{"compound": "NiAg₂In", "space_group": "P3m1", "method": "DFT (LDA)", "density of states within about 0.2 eV of the Fermi level [states/eV per atom]": 0.519, "mean Fermi velocity [10⁵ m/s]": 5.582}
{"compound": "Ti₂NbMoS₈", "space_group": "C2/m", "method": "DFT-PBEsol", "shortest distance from Nb to its first shell of neighbours [Å]": 2.443, "longest distance from Nb to its first shell of neighbours [Å]": 2.443}
{"compound": "Pd₂GeSi", "space_group": "P2₁", "system": "+3% biaxial strain in the (100) plane", "method": "DFT-PBEsol", "density of states within about 0.2 eV of the Fermi level [states/eV per atom]": 0.290, "mean in-plane stress, positive in tension [GPa]": 4.405}
{"compound": "BiSbGa₂Te₆", "system": "two-dimensional crystal, +6% biaxial strain in its plane", "method": "DFT-PBE", "remark": "doubtful", "ionization potential [eV]": 5.27}
{"compound": "MoSSe", "space_group": "P6₃mc", "method": "PBE0@PBE", "calculated band gap [eV]": 1.77, "lab value": "MoSSe (Janus 1H monolayer, P3m1): optical gap = 1.75 eV (monolayer, 77 K, photoluminescence)"}
{"compound": "CaCo₂Ge₂", "space_group": "I4/mmm", "method": "DFT-PBEsol", "resistivity times mean free path, ρλ (along c) [10⁻¹⁶ Ω m²]": 13.24}
{"compound": "RuCoCu₂", "space_group": "Fm-3m", "method": "SevenNet-l3i5 (machine-learned potential)", "lowest optical phonon at the zone centre (negative if imaginary) [cm⁻¹]": 154.4}
{"compound": "KLiSe", "space_group": "P4/nmm", "system": "+1.6% uniaxial strain along [100]", "method": "DFT-PBEsol", "volume [Å³ per atom]": 24.0, "lab value": "unstrained KLiSe (P4/nmm): volume = 24.62 Å³/atom (diffraction)"}
{"compound": "LaYLu₂O₆", "space_group": "R32", "method": "DFT-PBE", "volume [Å³ per atom]": 14.4}
{"compound": "L10 CoNi", "method": "rev-vdW-DF2", "net moment [μB per atom]": 1.13, "lab value": "Co0.5Ni0.5 (alloy, Fm-3m): saturation moment per atom = 1.14 μB"}
{"compound": "InGaO₃", "space_group": "R32", "method": "DFT-PBEsol", "calculated smallest direct gap [eV]": 1.529, "lab value": "InGaO3 (β-Ga2O3 type, C2/m): band gap = 3.3 eV (approximate)"}
{"compound": "InGaP₂", "space_group": "Cm", "system": "at 2 GPa", "method": "DFT-PBEsol", "lattice constant a [Å]": 6.856, "lattice constant b [Å]": 11.92, "lattice constant c [Å]": 6.843, "density [g/cm³]": 4.647, "mean distance to the nearest neighbour [Å]": 2.380, "shortest distance from Ga to its first shell of neighbours [Å]": 2.317}